Simulation summary

Within r2SCAN meta-GGA, Zn4SiGeO8 (C2/m) is found to have an atomic volume of 10.1 Å3/atom. Within rVV10, C4H8N2O4 (C2/m, No. 12) is found to have an atomic volume of 9.3 Å3/atom. Experiment gives C4H8N2O4 (C2/m) a volume of 9.35 Å³/atom (diffraction). Ag6AsPS6 (R3, No. 146) (at 0.5 GPa) was studied in DFT (PBEsol), where its atomic volume equals 20.0 Å3/atom. Sr2RhZn (P21/m) was studied in r2SCAN meta-GGA, where its atomic volume equals 28.3 Å3/atom.